First-principles data

formula  symmetry  system  theory  remark  cell volume per atom [Å^3/atom]  observed
Ti2W2CN  Imm2, orthorhombic  -  SG4  -  12  -
10H-ZnS  P63mc  +0.75% biaxial strain in the (11-20) plane  r²SCAN  -  20  unstrained ZnS (10-layer polytype, P63mc): volume 19.76 Å³/atom (diffraction)
MgCd3Se4  P-43m  -  r²SCAN  -  28  -
InAl3O6  Cm, monoclinic  -  r2SCAN+rVV10  -  10  -
CaSnS2  P4/mmm, tetragonal  biaxially strained by +3% in the (001) plane  PBEsol  -  24  -
TiSn2S3Se3  P3m1, trigonal  -  vdW-DF3-opt1  -  23  -
Na3TaSe4  I-42m, tetragonal  -  MACE-MPA-0 (machine-learned potential)  -  33  -
Cd4Zn2Se5Te  P3m1, trigonal  P = 0.5 GPa  AM05  -  28  -
rhombohedral trinickel disulfide  -  -  SCAN  -  13  volume 13.50 Å³/atom (diffraction)
Zn3CdS4  Pm-3m, cubic  -  HSE06  -  17  -
Ba3Ca2SnS6  C2, monoclinic  -  GAM  -  30  -
V2Os  P-3m1, trigonal  -  SevenNet-l3i5 (machine-learned potential)  -  14  -
HfZr2Co3Zn3In3  Imm2, orthorhombic  -  PET-OMat-S (machine-learned potential)  -  16  -
PbLaAgSeTe2  Cmcm, orthorhombic  -  r²SCAN  -  30  -
Ti2Si3  Fdd2, orthorhombic  -  PET-OMAD-S (machine-learned potential)  -  14  -
Cu2AlInW4O16  C2, monoclinic  -  r²SCAN  -  11  -
CaCu4Cd  F-43m  -  PBEsol  -  15  -
Ge2N2O  Imm2, orthorhombic  biaxially strained by +1.6% in the (001) plane  LDA  -  14  unstrained Ge2N2O (Cmc21): volume 13.68 Å³/atom (diffraction)
ZrPt3B  Pm-3m, cubic  -  LDA  -  15  -
Sr2FeAuP2  P-6m2, hexagonal  -  PET-OMat-S (machine-learned potential)  not the ground state  23  -
LuBiO2S  P3m1  -  r²SCAN  -  17  -
RhSn2  Fm-3m  -  vdW-DF2  -  25  RhSn2 (I4/mcm): volume 19.25 Å³/atom (diffraction)
SrCoRuGe2  I-4m2, tetragonal  -  MACE-MPA-0 (machine-learned potential)  -  19  -
TaNi2Ga  Fm-3m  -  PET-OMAD-S (machine-learned potential)  -  13  volume 13.05 Å³/atom (diffraction)